{"compound": "CoPd2Ni", "space_group": "Cmmm", "method": "PET-OMat-S (machine-learned potential)", "bulk modulus K [GPa]": 151}
{"compound": "tetragonal InGaAl2N4", "space_group": "No. 115", "method": "DFT-PBE", "bulk modulus K [GPa]": 168}
{"compound": "rhombohedral YAlS3", "space_group": "No. 155", "method": "MACE-MPA-0+D3(BJ) (machine-learned potential)", "bulk modulus K [GPa]": 89}
{"compound": "hexagonal Zr4AlIn", "space_group": "No. 187", "method": "PET-OMAD-S (machine-learned potential)", "bulk modulus K [GPa]": 100}
{"compound": "fcc Ir", "lab value": "bulk modulus 358 GPa (fcc)", "method": "DFT-PBEsol", "bulk modulus K [GPa]": 391}
{"compound": "trigonal TiS2", "space_group": "No. 164", "lab value": "bulk modulus 45.9 GPa (by x-ray diffraction under pressure)", "method": "GFN1-xTB (tight binding)", "remark": "doubtful: it relaxed to a cell whose proportions differ from the given one's by over 8%", "bulk modulus K [GPa]": 47}
{"compound": "tetragonal PtCoSi2", "space_group": "No. 123", "method": "DFT-PBEsol", "bulk modulus K [GPa]": 221}
{"compound": "trigonal CoCuAl", "space_group": "No. 156", "method": "PET-OMat-S (machine-learned potential)", "bulk modulus K [GPa]": 133}
{"compound": "face-centered cubic Au", "lab value": "bulk modulus 167 GPa", "method": "BLYP", "bulk modulus K [GPa]": 104}
{"compound": "In2GaP3", "space_group": "I-4m2", "method": "DFT-PBE", "bulk modulus K [GPa]": 64}
{"compound": "hexagonal Ge3Sn3N8", "space_group": "No. 174", "method": "PET-OMAD-S (machine-learned potential)", "bulk modulus K [GPa]": 81}
{"compound": "trigonal Zn4SSeTe2", "space_group": "No. 156", "method": "Stillinger-Weber (force field)", "bulk modulus K [GPa]": 86}
{"compound": "hexagonal AlBNAs", "space_group": "No. 187", "method": "PET-MAD-S 1.6+D3(BJ) (machine-learned potential)", "remark": "doubtful: it relaxed to a cell whose proportions differ from the given one's by over 8%", "bulk modulus K [GPa]": 74}
{"compound": "monoclinic BaSrSb4O12", "space_group": "No. 10", "method": "MACE-MPA-0 (machine-learned potential)", "bulk modulus K [GPa]": 85}
{"compound": "tetragonal Ba2AlNbO6", "space_group": "No. 123", "system": "on the lattice of Pb2AlNbO6", "method": "MACE-MPA-0 (machine-learned potential)", "bulk modulus K [GPa]": 180}
{"compound": "In2AlAs3", "space_group": "P3m1", "system": "on the lattice of In2GaAs3", "method": "SevenNet-0 (machine-learned potential)", "bulk modulus K [GPa]": 48}
{"compound": "tetragonal CrMoO6", "space_group": "No. 123", "method": "MACE-MPA-0 (machine-learned potential)", "bulk modulus K [GPa]": 141}
{"compound": "cubic FeCoMn2", "space_group": "No. 225", "method": "PET-OMat-S (machine-learned potential)", "bulk modulus K [GPa]": 147}
{"compound": "Ba2TiSiO6", "space_group": "Fm-3m", "method": "MACE-MPA-0+D3(BJ) (machine-learned potential)", "bulk modulus K [GPa]": 195}
{"compound": "ReSSe", "space_group": "P-6m2", "method": "PBE+D3(BJ)", "bulk modulus K [GPa]": 36}
{"compound": "tetragonal In5P4Sb", "space_group": "No. 82", "method": "MACE-MPA-0 (machine-learned potential)", "bulk modulus K [GPa]": 62}
{"compound": "CoAl2", "space_group": "Cmcm", "method": "MACE-MPA-0 (machine-learned potential)", "remark": "doubtful: it relaxed to a cell whose proportions differ from the given one's by over 8%", "bulk modulus K [GPa]": 146}
{"compound": "trigonal Cs2SnF6", "space_group": "No. 164", "method": "DFT-PBE", "bulk modulus K [GPa]": 19}
{"compound": "cubic BaTaO3", "space_group": "No. 221", "method": "DFT-PBEsol", "bulk modulus K [GPa]": 197}
{"compound": "δ-HfN", "system": "on the lattice of ScN", "lab value": "unstrained HfN (Fm-3m): bulk modulus 260 GPa", "method": "DFT (LDA)", "bulk modulus K [GPa]": 337}
{"compound": "trigonal CdZn5S6", "space_group": "No. 156", "method": "DFT-r2SCAN", "bulk modulus K [GPa]": 74}
{"compound": "monoclinic In2Ga2AsSb3", "space_group": "No. 8", "method": "DFT-PBEsol", "bulk modulus K [GPa]": 50}
{"compound": "trigonal SrBa2F6", "space_group": "No. 164", "method": "SevenNet-l3i5 (machine-learned potential)", "bulk modulus K [GPa]": 60}
{"compound": "TaAs", "space_group": "I41md", "method": "PET-MAD-S 1.6 (machine-learned potential)", "bulk modulus K [GPa]": 151}
{"compound": "cubic TaFe3", "space_group": "No. 225", "method": "MACE-MPA-0 (machine-learned potential)", "bulk modulus K [GPa]": 197}
{"compound": "cubic perovskite BaRuO3", "method": "DFT-r2SCAN", "remark": "doubtful", "bulk modulus K [GPa]": 172}
{"compound": "cubic HfZr3N4", "space_group": "No. 221", "method": "DFT-r2SCAN", "bulk modulus K [GPa]": 271}